Within mBEEF, rhombohedral ordered HfAs0.5P0.5 (11-20) (R3m, #160) (7.3 Å thick layer) is found to have an electronic DOS in a window of about ±0.2 eV centered on the Fermi energy of 0.424 states/eV per atom.
Within DFT-HSE06, cubic Rh2NiGe (Fm-3m, #225) (remark: doubtful: the cells may be in different spin or electronic states, so their differences needn't come from the stated change) is found to have an electronic DOS in a window of about ±0.2 eV centered on the Fermi energy of 0.838 states/eV per atom, a spin polarization near EF of -85.08 % and a largest on-site spin moment of 1.111 Bohr magnetons.
The (100) surface of Co2PtNi8 (C2/m) (12.3 Å film) was studied in HISS (remark: doubtful: the cells may be in different spin or electronic states, so their differences needn't come from the stated change), where its electronic DOS in a window of about ±0.2 eV centered on the Fermi energy equals 0.165 states/eV per atom, its spin polarization near EF equals 27.33 % and its largest on-site spin moment equals 2.299 Bohr magnetons.
monoclinic Ni7In3 (010) (C2/m, #12) (5.7 Å thick layer) was studied in DFT-r2SCAN, where its electronic DOS in a window of about ±0.2 eV centered on the Fermi energy equals 1.071 states/eV per atom.
monoclinic Pt4CuGa (100) (C2/m, #12) (5.5 Å thick layer) was studied in DFT-PBEsol, where its electronic DOS in a window of about ±0.2 eV centered on the Fermi energy equals 0.935 states/eV per atom.
Within DFT-r2SCAN, tetragonal Hf4NbC2N3 (110) (I4mm, #107) (4.5 Å thick layer) is found to have an electronic DOS in a window of about ±0.2 eV centered on the Fermi energy of 0.476 states/eV per atom.
Within DFT-PBEsol, cubic PtNiAl2 (110) (Fm-3m, #225) (6.3 Å thick layer) is found to have an electronic DOS in a window of about ±0.2 eV centered on the Fermi energy of 0.420 states/eV per atom.
orthorhombic Nb5Mo (010) (Cmmm, #65) (20.5 Å thick layer) was studied in LDA (VWN), where its electronic DOS in a window of about ±0.2 eV centered on the Fermi energy equals 1.145 states/eV per atom.
CePtBi (F-43m) was studied in DFT-r2SCAN, where its electronic DOS in a window of about ±0.2 eV centered on the Fermi energy equals 0.297 states/eV per atom, its avg. Fermi velocity vF equals 0.818 10⁵ m/s, its spin polarization near EF equals 96.91 % and its largest on-site spin moment equals 0.936 Bohr magnetons.
Within DFT (LDA), a slab cut parallel to the (10-10) plane of Sc2InN (around 14 Å in thickness, indices relative to the ordered structure's axes, outermost In exchanged for Tl) is found to have an electronic DOS in a window of about ±0.2 eV centered on the Fermi energy of 0.697 states/eV per atom.
monoclinic La6GeTe5 (010) (C2/m, #12) (13.5 Å thick layer) was studied in r2SCAN+rVV10, where its electronic DOS in a window of about ±0.2 eV centered on the Fermi energy equals 0.610 states/eV per atom.
The (100) surface of SrMgAgSn2 (I-4m2) (9.2 Å film) was studied in DFT-HSE06 (remark: doubtful), where its electronic DOS in a window of about ±0.2 eV centered on the Fermi energy equals 0.276 states/eV per atom.
Within HSE12, rhombohedral HgSnBi2 (11-20) (R-3m, #166) (8.8 Å thick layer) is found to have an electronic DOS in a window of about ±0.2 eV centered on the Fermi energy of 0.470 states/eV per atom.
tetragonal NbPt3Al2 (101) (P4/mmm, #123) (10.9 Å thick layer) was studied in DFT-PBEsol, where its electronic DOS in a window of about ±0.2 eV centered on the Fermi energy equals 0.524 states/eV per atom.
Within DFT-r2SCAN, orthorhombic Rh5Sn (010) (Cmmm, #65) (17.4 Å thick layer) is found to have an electronic DOS in a window of about ±0.2 eV centered on the Fermi energy of 1.179 states/eV per atom.
Within DFT-HSE06, tetragonal BaAgSn (100) (P4/nmm, #129) (9.7 Å thick layer) is found to have an electronic DOS in a window of about ±0.2 eV centered on the Fermi energy of 0.592 states/eV per atom.
tetragonal PtAu3 (100) (I4/mmm, #139) (4.1 Å thick layer) was studied in DFT-r2SCAN, where its electronic DOS in a window of about ±0.2 eV centered on the Fermi energy equals 0.547 states/eV per atom.
Within DFT-PBEsol, pyrite-type LiO2 (001) (9.6 Å thick layer) is found to have an electronic DOS in a window of about ±0.2 eV centered on the Fermi energy of 0.809 states/eV per atom.
tetragonal CeScSi (I4/mmm, #139) was studied in DFT-PBEsol, where its electronic DOS in a window of about ±0.2 eV centered on the Fermi energy equals 3.071 states/eV per atom, its spin polarization near EF equals 49.10 % and its largest on-site spin moment equals 0.678 Bohr magnetons. Experimentally, CeScSi (P-1) has an ordered moment of 1.51 μB (for Ce, 1.5 K, neutron powder diffraction).
Within DFT-HSE06, HfNi2Ga (Fm-3m) is found to have an electronic DOS in a window of about ±0.2 eV centered on the Fermi energy of 0.484 states/eV per atom and an avg. Fermi velocity vF of 4.760 10⁵ m/s.
Within DFT (LDA), tetragonal Nb6WPt (100) (I4/mmm, #139) (11.4 Å thick layer) is found to have an electronic DOS in a window of about ±0.2 eV centered on the Fermi energy of 1.012 states/eV per atom.
orthorhombic BaAu (100) (Pnma, #62) (16.5 Å thick layer) was studied in DFT-PBEsol, where its electronic DOS in a window of about ±0.2 eV centered on the Fermi energy equals 0.725 states/eV per atom.
Within DFT (LDA), monoclinic In2Te (001) (C2/m, #12) (12.4 Å thick layer) is found to have an electronic DOS in a window of about ±0.2 eV centered on the Fermi energy of 0.257 states/eV per atom.
The (101) surface of RhAuIn4 (P4/mmm) (7.4 Å film) was studied in BLYP (remark: doubtful), where its electronic DOS in a window of about ±0.2 eV centered on the Fermi energy equals 0.522 states/eV per atom.